First-principles data

1. monoclinic C14H24Ge2 [#12]: r²SCAN+rVV10 (remark: doubtful) conduction-band effective mass 2.22 m_e
2. trigonal RbLiCrO4 [#159]: r2SCAN V/N 16.4 Å3/atom [lab value: RbLiCrO4 (P63): volume = 16.89 Å³/atom (diffraction)]
3. tetragonal FeNi2Ga [#123], under 7.5 GPa: PBEsol total magnetic moment per atom 0.75 μB per atom [lab value: FeNi2Ga (orthorhombic martensite) at ambient pressure: saturation moment per atom = 0.792 μB (5 K)]
4. rhombohedral As2SeTe2 [#166], keeping the Sc2SeTe2 lattice: optB88-vdW shear modulus (VRH average) 19.86 GPa, VRH Young's modulus 49.74 GPa, C11 96.23 GPa, C12 22.58 GPa, C13 18.18 GPa
5. orthorhombic NiAgCuAl [#47]: PET-MAD-S 1.6 (machine-learned potential) V/N 13.1 Å3/atom
6. rhombohedral ordered Ba0.5Sr0.5S0.5Te0.5 [#160]: PBEsol V/N 33.7 Å3/atom
7. germanium-III, +3% biaxial (100) strain at constant perpendicular cell length: PET-OMat-S (machine-learned potential) E_strain 15.07 meV per atom, mean biaxial stress (tension positive) 3.411 GPa
8. CoCu6Al7 [P2/m], -0.75% biaxial strain in the (001) plane: r2SCAN unit-cell parameter a 6.516 Å, b-axis lattice constant 2.875 Å, unit-cell parameter c 9.518 Å, mass density 5.941 g cm⁻³, average nearest-neighbour interatomic distance 2.508 Å, d_min(Cu–first shell) 2.522 Å